{"formula": "rhombohedral Hf₄Ti₃N₇", "sg": "R3m, No. 160", "xc": "MACE-MPA-0 (machine-learned potential)", "K0 [GPa]": 266}
{"formula": "NbPd", "case": "film, in (100) orientation,, approximately 9 Å thick, indexed in the ordered unit cell, with Ta on the outermost Nb sites", "xc": "HSEsol", "work function [eV]": 4.60}
{"formula": "tetragonal Hf₃Fe₂Cu", "sg": "P4/mmm, No. 123", "xc": "r2SCAN", "average volume per atom [Å3/atom]": 15.7}
{"formula": "rhombohedral La₂Ru₃Ni", "sg": "R3̄m, No. 166", "xc": "SevenNet-l3i5 (machine-learned potential)", "E_f [eV per atom]": -0.22}
{"formula": "monoclinic Mg₆SSe₅", "sg": "C2/m, No. 12", "case": "(010) slab, 5.7 Å thick", "xc": "GAM", "surface energy [J m⁻²]": 0.67}
{"formula": "scheelite-type YVO₄", "case": "(101) slab, 13.7 Å thick", "xc": "HSE06", "average nearest-neighbor distance [Å]": 1.793, "slab thickness between the outermost nuclei [Å]": 12.85, "shortest interatomic distance [Å]": 1.654}
{"formula": "rhombohedral Mg₄Au₂Sn", "sg": "R3̄m, No. 166", "case": "(101̄1) slab, 11.9 Å thick", "xc": "r2SCAN", "surface energy [J m⁻²]": 0.82}
{"formula": "tetragonal BaAgO₂", "sg": "P4/mmm, No. 123", "xc": "LAK", "calculated electronic gap between occupied and empty levels [eV]": 0.000}
{"formula": "CsCl-type CoFe", "case": "Cd_Co, substitution level 1/16", "xc": "r2SCAN", "a [Å]": 2.862, "average nearest-neighbor distance at the 8-coordinate dopant site [Å]": 2.571, "per-atom volume change ΔV/V0 [%]": 2.509}
{"formula": "rhombohedral RbK₂BiI₆", "sg": "R3, No. 146", "case": "In_Bi, substitution level 1/4", "xc": "r2SCAN", "calculated max. energy gap near EF [eV]": 2.395, "calculated electronic gap between occupied and empty levels [eV]": 2.395}
{"formula": "Hf2TiPt2Ni2As4", "sg": "Pm", "case": "Pd substituting for Ni (9-fold site), 1 in 6", "xc": "r2SCAN+rVV10", "DOS within ~0.4 eV of EF [states/eV per atom]": 0.328}
{"formula": "orthorhombic Mg₂Ag₂BiSb", "sg": "Imma, No. 74", "xc": "r2SCAN", "average volume per atom [Å3/atom]": 22.9}
{"formula": "rhombohedral ScPt₃Ga₃", "sg": "R3̄, No. 148", "xc": "MACE-MPA-0 (machine-learned potential)", "G_VRH [GPa]": 45.17, "aggregate Young's modulus Y (VRH) [GPa]": 120.7, "elastic stiffness constant C11 [GPa]": 185.2, "elastic stiffness constant C12 [GPa]": 86.99, "elastic stiffness constant C13 [GPa]": 93.69, "elastic stiffness constant C33 [GPa]": 184.3}
{"formula": "tetragonal ZrTi₂PdO", "sg": "I4/mcm, No. 140", "case": "neutral Zr_Ti, 30-atom supercell, elemental reference states", "xc": "PET-OMat-S (machine-learned potential)", "E_f [eV]": 0.29}
{"formula": "WSTe", "sg": "R3m", "case": "sheet, 4 layers", "xc": "HSE06+D3", "average nearest-neighbor distance [Å]": 2.506, "thickness excluding van der Waals radii [Å]": 23.41, "mean interlayer d-spacing [Å]": 6.637}
{"formula": "monoclinic ZrS₃", "sg": "P2₁/m, No. 11", "case": "freestanding sheet, 2L", "xc": "HISS", "ionization potential (IP) [eV]": 7.00}
{"formula": "Hf₄InC₂Sb", "case": "film, in (112̄0) orientation,, approximately 8 Å thick, indexed in the ordered unit cell, with P on the outermost Sb sites", "xc": "N12", "DOS within ~0.2 eV of EF [states/eV per atom]": 0.532}
{"formula": "Sr2SbBr", "sg": "I41/amd", "case": "(101) surface, 11.6 Å film", "xc": "mTASK", "ionization potential (IP) [eV]": 2.54}
{"formula": "Pt3Al2", "sg": "P63/mmc", "case": "(0001) surface, 19.4 Å film", "xc": "HSE06", "remark": "doubtful: it includes the strain energy of another functional's geometry", "surface energy [J m⁻²]": 1.15}
{"formula": "rhombohedral InGa₃ScAlN₆", "sg": "R3, No. 146", "xc": "HSE06", "remark": "doubtful: it includes the strain energy of another functional's geometry", "E_mix (ref. InGa₃Al₂N₆ and InGa₃Sc₂N₆, both R3) [meV atom⁻¹]": -1.120}
{"formula": "cubic perovskite BaZrO₃", "case": "Mg_Ba, substitution level 1/8", "xc": "evGW0@r2SCAN", "calculated max. energy gap near EF [eV]": 5.056, "calculated electronic gap between occupied and empty levels [eV]": 5.056, "lab value": "undoped BaZrO3 (Pm-3m): band gap 4.93 eV (powder, diffuse reflectance)"}
{"formula": "orthorhombic CrCoP", "sg": "Pnma, No. 62", "case": "(001) slab, 6.6 Å thick", "xc": "PBEsol", "average nearest-neighbor distance [Å]": 2.226, "slab thickness between the outermost nuclei [Å]": 5.301, "shortest interatomic distance [Å]": 2.146}
{"formula": "Ba2Si", "sg": "Pnma", "case": "(010) surface, 10.5 Å film", "xc": "HSE06", "ionization potential (IP) [eV]": 2.19}
{"formula": "trigonal IrGe₄", "sg": "P3₁21, No. 152", "case": "Au_Ir, substitution level 1/6", "xc": "r2SCAN+rVV10", "DOS within ~0.4 eV of EF [states/eV per atom]": 0.195}